| Formula | Symmetry | Case | expt. | Theory | Remark | Cell volume per atom [Å^3/atom] |
|---|---|---|---|---|---|---|
| Pb₃Zn₂S₂Te₃ | Cm, no. 8 | - | - | GGA-PBEsol | - | 29.6 |
| Nb₄Ga₃ | P6/mmm, no. 191 | - | - | PET-OMAD-S (machine-learned potential) | - | 16.1 |
| Cr₄Sn | I4/m, no. 87 | - | - | GGA-PBEsol | - | 12.8 |
| C28H18N2O2 | P21/c | - | volume 9.75 Å³/atom (296 K, diffraction) | r²SCAN+D4 | - | 9.3 |
| rutile vanadium dioxide | - | +1.5% uniaxial strain along [110] | unstrained VO2 (P42/mnm): volume 9.77 Å³/atom (diffraction) | MACE-MPA-0 (machine-learned potential) | - | 10.4 |
| Cs₂PdHgBr₆ | I4/mmm, no. 139 | -1% uniaxial strain along [100] | - | HSE | - | 36.5 |
| Au₂SnSb₂ | R3̄m, no. 166 | -1.5% biaxial strain in the (0001) plane | - | GGA-PBEsol | - | 23.4 |
| Nb₂MoCo₆Al₃ | P4/mmm, no. 123 | - | - | GGA-PBEsol | - | 12.2 |
| ordered Cd₀.₂₅Hg₀.₇₅S₀.₅Te₀.₅ | R3m, no. 160 | +2% uniaxial strain along [1-100] | - | MACE-MPA-0 (machine-learned potential) | - | 32.2 |
| ordered LiHf₀.₅Zr₁.₅N₃ | Cm, no. 8 | at 4 GPa | - | HSE | - | 11.3 |
| TlInSe | C2/m, no. 12 | +1.5% biaxial strain in the (001) plane | - | PET-OMAD-S (machine-learned potential) | - | 29.0 |
| KTlRuF₆ | F4̄3m, no. 216 | - | - | GGA-PBEsol | - | 16.5 |
| Hf₂NbMo₃ | R3̄m, no. 166 | - | - | HSE | - | 18.2 |
| GeBi₂Se₂Te₂ | R3̄m, no. 166 | at 6 GPa | - | r²SCAN | - | 25.7 |
| Cd₂ZnWO₆ | P2₁/c, no. 14 | - | - | PET-MAD-S 1.6 (machine-learned potential) | - | 11.4 |
| TiSnS₂Se₂ | C2/m, no. 12 | - | - | vdW-DF3-opt2 | - | 22.5 |
| Te₂O₂SeS | Pm, no. 6 | +2% biaxial strain in the (001) plane | - | r²SCAN+D3(BJ) | - | 20.0 |
| Co2TiSi2 | I4/mmm | - | - | HSE | - | 12.4 |
| C2H3As | Cmc21 | - | - | rVV10 | - | 13.6 |
| calcium iridate | P6₃22, no. 182 | - | CaIrO3 (Cmcm): volume 11.34 Å³/atom (diffraction) | r²SCAN+SOC | - | 13.6 |
| ordered SnS₁.₅Te₀.₅ | P3m1, no. 156 | -3% uniaxial strain along [1-100] | - | rev-vdW-DF2 | - | 25.0 |
| WIn2OF5 | I4mm | at 12 GPa | - | GGA-PBEsol | - | 13.4 |
| Cs₃SbBr₆ | Fm3̄m, no. 225 | - | - | GGA-PBEsol | - | 45.0 |
| Zr₂TiCo₃Cu₆ | Cmmm, no. 65 | - | - | GGA-PBEsol | - | 12.7 |
| Ti5S2Se8 | C2/m | - | - | r²SCAN+rVV10 | - | 21.6 |
| SiSSe | Pmm2, no. 25 | - | - | rev-vdW-DF2 | - | 22.9 |
| TiTaNbCo | F-43m | - | - | HSE | doubtful: a missing or small moment may come from starting with too little spin, or none | 15.2 |
| BaRu2Ge2 | Fddd | +3% biaxial strain in the (010) plane | - | PET-OMAD-S (machine-learned potential) | - | 21.7 |
| anatase titanium dioxide | I4₁/amd, no. 141 | -1% uniaxial strain along [100] | unstrained TiO2 (I41/amd): volume 11.17 Å³/atom (diffraction) | HSE | - | 11.3 |
| PdAuIn | I4mm, no. 107 | -2.25% uniaxial strain along [001] | - | r²SCAN | - | 17.7 |
| L21 UNi₂In | - | - | - | r²SCAN | - | 16.5 |
| B20 PtAl | - | -2.4% uniaxial strain along [001] | - | PBEsol+SOC | - | 14.3 |